DFT results

BEEF-vdW run on half-Heusler TiCoSb (space group F-43m) finished: formation energy per atom = -0.57 eV atom⁻¹
rev-vdW-DF2 run on L12 TiRh3 finished: formation energy per atom = -0.64 eV atom⁻¹
revPBE+D3 run on In6S7 (space group P21/m) finished: formation energy per atom = -0.60 eV atom⁻¹
B3LYP run on huntite-type yttrium aluminium borate finished: formation energy per atom = -3.13 eV atom⁻¹
r2SCAN run on LaB4 (space group P4/mbm) finished: formation energy per atom = -0.63 eV atom⁻¹
r2SCANh run on α-tin(II) oxide (space group P4/nmm) finished: formation energy per atom = -1.33 eV atom⁻¹ [measured: formation enthalpy = -286 kJ/mol (tetragonal)]
PET-MAD (a learned potential that was trained on r2SCAN), at its own relaxed structure and not DFT's run on orthorhombic germanium disulphide finished: formation energy per atom = -0.40 eV atom⁻¹ [measured: GeS2 (P21/c): formation enthalpy = -125 kJ/mol (at 298 K, by fluorine bomb calorimetry)]
RPBE run on infinite-layer LaNiO2 finished: formation energy per atom = -2.00 eV atom⁻¹